| crystal | symmetry | case | functional | remark | result | experiment |
|---|---|---|---|---|---|---|
| AgCoZr₄ | P4/mmm, tetragonal | - | HSE | - | density of electronic states g(E) within roughly 0.2 eV on either side of the Fermi level 0.406 states/eV per atom; spin polarization near EF -30.14 %; highest spin moment of any atom 1.759 Bohr magnetons | - |
| HfIr | P4/mmm | - | SCAN | - | E_f -1.09 eV per atom | HfIr (phase not stated): formation enthalpy -196.1 kJ/mol (crystal structure not reported) |
| In5P2AsBi2 | R3m | - | HISS | - | volume 30.3 Å^3/atom | - |
| PtNi₄Ti | F-43m, cubic | - | LDA | - | density of electronic states g(E) within roughly 0.2 eV on either side of the Fermi level 1.040 states/eV per atom | - |
| ZnRhSr | Imma, orthorhombic | - | GGA-PBEsol | - | density of electronic states g(E) within roughly 0.2 eV on either side of the Fermi level 0.472 states/eV per atom; Hill shear modulus 29.55 GPa; E_Hill 79.09 GPa; free-carrier plasma energy averaged over all directions 3.261 eV; direction-averaged ρλ 21.42 10⁻¹⁶ Ω m²; Poisson's ratio (Voigt–Reuss–Hill average) 0.338 | - |
| ZnBa₄ | I4/m, tetragonal | - | GGA-PBEsol | - | lowest optical-branch frequency at the BZ center (negative for an imaginary mode) 44.90 1/cm | - |
| 2H-SnS₂ | P-3m1, trigonal | -1.5% (0001) biaxial strain | HSE06+D3(BJ) | - | calculated Eg^dir 2.800 eV | unstrained SnS2 (CdI2 type (C6), P-3m1): smallest direct gap 2.88 eV (direct transition, optical absorption) |
| AuKO | I4/mmm, tetragonal | - | GGA-PBEsol | - | lowest optical-branch frequency at the BZ center (negative for an imaginary mode) 36.72 1/cm; average electronic part of the relative permittivity 4.160; orientationally averaged refractive index in the long-wavelength limit 2.040 | - |
| SnMn₃N antiperovskite | - | - | r²SCAN+rVV10 | - | density of electronic states g(E) within roughly 0.4 eV on either side of the Fermi level 0.689 states/eV per atom; spin polarization near EF -58.29 %; highest spin moment of any atom 3.279 Bohr magnetons | ordered moment 2.5 μB (powder, for Mn, 250 K, neutron diffraction) |
| AgYTe₂ | P-3m1, trigonal | - | GGA-PBEsol | - | E_f -0.90 eV per atom | - |
| GaSnAgF₆ | P312, trigonal | - | r²SCAN | - | calculated Eg^dir 3.216 eV | - |
| InAl4N5 | I-4 | - | PET-OMAD-S (machine-learned potential) | - | incompressibility 182 GPa | - |
| Ti₂ZrLuP₂ | I4mm, tetragonal | +1.5% (001) biaxial strain | OFR2 | - | calculated bandgap 0.00 eV | - |
| Sn₂AgAu₂ | P3m1, trigonal | - | SCAN+rVV10 | - | density of electronic states g(E) within roughly 0.2 eV on either side of the Fermi level 0.333 states/eV per atom | - |
| BeCu2SnTe4 | I-42m | - | PBEsol+D3(BJ) | - | density of electronic states g(E) within roughly 0.4 eV on either side of the Fermi level 0.247 states/eV per atom | - |
| ZrHfWO₆ | P312, trigonal | - | LDA | - | density of electronic states g(E) within roughly 0.2 eV on either side of the Fermi level 0.735 states/eV per atom | - |
| Nb₂TiYGe₂ | P4mm, tetragonal | - | SCAN | - | calculated bandgap 0.00 eV | - |
| BeMgZn2S4 | P-42m | -1.5% biaxial strain in the (100) plane, other dimensions held | MS1 | - | calculated bandgap 3.66 eV | - |
| Al₂CuPt | P-6m2, hexagonal | - | GGA-PBEsol | - | lowest optical-branch frequency at the BZ center (negative for an imaginary mode) 82.67 1/cm; phonon-limited in-plane resistivity ρab at 300 K 20.61 uOhm cm; c-axis ρe-ph at 300 K 8.428 uOhm cm; e-ph coupling constant 0.490; conduction-electron mean free path at 300 K 9.187 nm | - |
| W₃Nb₂Al | P4/mmm, tetragonal | - | PET-MAD-S 1.6 (machine-learned potential) | - | volume 16.4 Å^3/atom | - |
| H₄GeNCl₃ | R3, rhombohedral | at p = 0.5 GPa | G0W0+BSE | - | index of refraction at 589 nm (excitons included) 1.925 | - |
| Zr3Zn2Sn | P4/mmm | - | SOGGA | - | density of electronic states g(E) within roughly 0.4 eV on either side of the Fermi level 0.760 states/eV per atom | - |
| In5AlN4As2 | P3m1 | - | r²SCAN | - | lowest optical-branch frequency at the BZ center (negative for an imaginary mode) 28.47 1/cm | - |
| ordered Cs₁.₅Li₁.₅P | R-3m, rhombohedral | - | LDA | without LO-TO splitting | top zone-centre optical mode 545 1/cm | - |